DFT results

C10H2Cl2O2S2 (P21/c)
functional: rVV10
V/N: 13.8 Å^3/atom
lab value: volume 14.55 Å³/atom (100 K, diffraction)

tetragonal ZnSc2GeN4 (I-42m, tetragonal)
functional: r2SCAN meta-GGA
V/N: 13.0 Å^3/atom

MgCd2ZnS4 (P-42m)
functional: HSEsol
V/N: 22.6 Å^3/atom

LiReO4 (I41cd)
functional: PBE0
V/N: 15.2 Å^3/atom
lab value: LiReO4 (P-1): volume 14.47 Å³/atom (diffraction)

rhombohedral Hf5In2N3 (R-3m, rhombohedral)
functional: DFT (PBEsol)
V/N: 15.3 Å^3/atom

rhombohedral RaVF6 (R-3m, rhombohedral)
functional: DFT (PBEsol)
V/N: 14.6 Å^3/atom

monoclinic Co2Pt (Cm, monoclinic)
functional: SevenNet-0 (machine-learned potential)
V/N: 12.8 Å^3/atom

monoclinic Pt4S5Te3 (Pm, monoclinic)
functional: r2SCAN+D3(BJ)
V/N: 20.8 Å^3/atom